Simulation summary

Compound, Space group, Case, Theory, Remark, Magnetic moment per atom [μB/atom], experiment
gadolinium copper manganese germanide GdCuMnGe2, I-4m2, -2.4% biaxial strain in the (100) plane, PBEsol+U, -, 2.04, -
Lu-Co-Ni compound Lu2CoNi3, R-3m, -, r2SCAN+rVV10, -, 0.32, -
Co4FeRu3, Im-3m, -, DFT (LDA), -, 1.09, -
Zr-Cu-Ga compound Zr2Cu3Ga, R-3m, -, DFT-r2SCAN, -, 0.42, -
Fe2Ga2S5, P-3m1, +2.4% uniaxial strain along [11-20], DFT-r2SCAN, not the ground state, 0.89, -
vanadium selenide VSe2, P6_3mc, -, rVV10, -, 0.25, -
Mn-Pd compound MnPd5, P-62m, +2.25% shear strain between [1-100] and [11-20], DFT-r2SCAN, not the ground state, 0.94, -
Rh-Cu compound Rh2Cu3, I4/mmm, -, r2SCAN+rVV10, doubtful, 0.34, -
Heusler Co2MnGa, Fm-3m, +2% biaxial strain in the (111) plane, DFT-PBEsol, -, 1.02, "unstrained Co2MnGa (L21 full Heusler (Cu2MnAl type), Fm-3m): saturation moment per atom 1.012 μB (magnetometry)"
YCo2GeAs, Fmm2, -, DFT-HSE06, -, 0.38, -
Zr-Fe-Rh compound Zr3FeRh2, P4/mmm, -, TM, -, 0.15, -
Co-Ti-Fe compound Co4Ti3Fe, Im-3m, -, WC, -, 0.75, -
Heusler GaHfNi2, -, on the lattice of TiNi2Ga, TPSS, -, 0.00, -
MoPtTe4, P-3m1, -, LDA (VWN), -, 0.02, -
SrPbFeTaO6, F-43m, -, DFT-PBEsol, not the ground state, 0.49, -
FeInAl2, I4/mmm, -, DFT-HSE06, -, 0.74, -
Cu2O4Si, I-42d, +1.6% biaxial strain in the (001) plane, r2SCAN+D4, -, 0.29, -
sodium molybdenum indium fluoride NaMoIn2F6, Fm-3m, -, DFT (LDA), -, 0.30, -
Mg-Mn-Pt compound MgMnPt2, Pmmm, +1.5% uniaxial strain along [110], OFR2, -, 0.00, -
Mn-Pt compound MnPt3, Pm-3m, on the lattice of MnFe3, DFT-PBEsol, -, 0.00, "MnPt3 (Pm-3m): net moment 1.01 μB/atom (give or take 0.08, on a bulk sample)"
F2FeO2Sr2, I4/mmm, -, BLYP+SOC, -, 0.46, -
barium iron oxide Ba2FeO3, Immm, -, PBEsol+SOC, -, 0.53, -
V-Cu-Au compound VCuAu2, I-4m2, -, DFT-HSE06, not the ground state; doubtful: the cell isn't fully relaxed, 0.80, -
Fe-Co-Ir compound Fe2CoIr6, P-31m, +4.5% biaxial strain in the (0001) plane, DFT (LDA), -, 0.69, -